Simulation summary

Formula  Space group  Functional  εs  measured
kyawthuite (BiSbO4)  C2/c  DFT-LDA  22.3  static permittivity = 19.3 (powder, microwave dielectric measurement)
spinel silver(I) molybdate  -  BLYP  15.0  static permittivity = 8.08 (ceramic, microwave, sintered at 450 C)